DFT results

compound & symmetry & case & observed & functional & remark & result \\
\hline
cubic NiSi₂ & Fm3̄m, cubic & - & - & LDA & - & near-Fermi-level density of states (DOS, window half-width ≈ 0.2 eV) 0.291 states/eV per atom; mean Fermi velocity ⟨vF⟩ 6.616 10⁵ m/s \\
Cu2SnS3 & Cc & -0.8% uniaxial strain along [010] & unstrained Cu2SnS3 (Cc): volume = 20.11 Å³/atom (diffraction) & MACE-MPA-0 (machine-learned potential) & - & V/N 20.3 Å³ per atom \\
orthorhombic InGaPSb & Pmm2, orthorhombic & - & - & PET-OMAD-S (machine-learned potential) & - & formation enthalpy -0.13 eV per atom \\
Cu2Te & Fm-3m & - & - & PBE & - & near-Fermi-level density of states (DOS, window half-width ≈ 0.2 eV) 0.047 states/eV per atom; elastic stiffness constant C11 69.32 GPa; elastic stiffness constant C12 70.72 GPa; elastic stiffness constant C44 -2.66 GPa \\
Cu2HfVO4 & P4/mmm & - & - & LAK & doubtful: it includes the strain energy of another functional's geometry & formation enthalpy -1.84 eV per atom \\
LiNbO3-type LiTaO₃ & - & - & - & LDA & doubtful & me* 0.91 m_0 \\
GeF2 & P212121 & - & volume = 16.73 Å³/atom (diffraction) & rev-vdW-DF2 & - & V/N 15.7 Å³ per atom \\
TiTaO4 & I41md & - & - & LAK & doubtful: it includes the strain energy of another functional's geometry & formation enthalpy -3.25 eV per atom \\
tetragonal Fe₇Co₄Pd₃ & P4/mmm, tetragonal & - & - & r2SCAN & - & computed energy band gap 0.00 eV \\
BiPd & Cmc21 & +1.6% biaxial strain in the (100) plane, other dimensions held & - & WC & - & near-Fermi-level density of states (DOS, window half-width ≈ 0.4 eV) 0.454 states/eV per atom \\
rhombohedral Nd₄Fe₁₀ZnGe₃ & R3̄m, rhombohedral & - & - & PBE & - & unit cell dimension a 5.331 Å; lattice constant c 36.54 Å \\
wurtzite Si₀.₅Ge₀.₅ & P6₃mc, hexagonal & - & - & r2SCAN & - & unit cell dimension a 3.914 Å; lattice constant c 6.467 Å; mass density 3.899 g/cc; average distance from each atom to its closest neighbor 2.402 Å; distance from germanium to the closest atom in its first coordination shell 2.402 Å; distance from germanium to the furthest atom in its first coordination sphere 2.419 Å \\
trigonal In₃GaSe₃S & P3m1, trigonal & - & - & PBE+D3(BJ) & - & me* 0.09 m_0 \\
rhombohedral CrFeCu₄Ge₂ & R3̄m, rhombohedral & - & - & PET-OMat-S (machine-learned potential) & - & lowest optical-branch frequency at the BZ center (negative for an imaginary mode) 37.57 cm⁻¹ \\
trigonal InAl₂Sb₃ & P3m1, trigonal & +0.5% strain applied along the [11̄00] axis & - & PBE & - & unit cell dimension a 4.514 Å; lattice constant c 11.01 Å; mass density 4.579 g/cc; average distance from each atom to its closest neighbor 2.721 Å; distance from aluminum to the closest atom in its first coordination shell 2.687 Å; distance from aluminum to the furthest atom in its first coordination sphere 2.741 Å \\
GaP & - & keeping the GaAs lattice & unstrained GaP (F-43m): smallest direct gap = 2.88 eV (0 K, optical absorption) & PBE & - & computed minimum direct band gap 0.560 eV \\
monoclinic Cu₂InGaO₄ & C2/m, monoclinic & -2% strain applied along the [001] axis & - & r2SCAN & - & me* 0.47 m_0 \\
InSc2N3 & P-3m1 & - & - & MACE-MPA-0 (machine-learned potential) & - & modulus of rigidity (Hill average) 107.9 GPa; Hill-averaged Young's modulus 268.6 GPa; elastic stiffness constant C11 375.3 GPa; elastic stiffness constant C12 116.7 GPa; elastic stiffness constant C13 83.00 GPa; elastic stiffness constant C33 282.6 GPa \\
rhombohedral Mg₂GeSiO₆ & R3, rhombohedral & - & - & GW (G₀W₀@PBE) & - & computed minimum direct band gap 7.478 eV \\
tetragonal Sr₂TiRuO₆ & P4/mmm, tetragonal & - & - & PBE & - & formation enthalpy -2.49 eV per atom \\
TiSeTe & - & nanosheet, keeping the MoSeTe lattice & - & HSE06 & doubtful: this k-mesh is coarse for a metal & work function φ 4.80 eV \\
orthorhombic CuAgCr₂Ti₂S₈ & Imm2, orthorhombic & +3% strain applied along the [100] axis & - & r2SCAN & - & V/N 18.6 Å³ per atom \\
CuZnSe2 & R3m & -2% biaxial strain in the (0001) plane & - & PET-OMat-S (machine-learned potential) & - & strain energy 4.753 meV atom⁻¹; average in-plane stress (σxx + σyy)/2 (tensile > 0) -1.690 GPa \\
orthorhombic NbMoReWS₈ & Pmm2, orthorhombic & - & - & r2SCAN+D3(BJ) & - & distance from tungsten to the furthest atom in its first coordination sphere 2.415 Å \\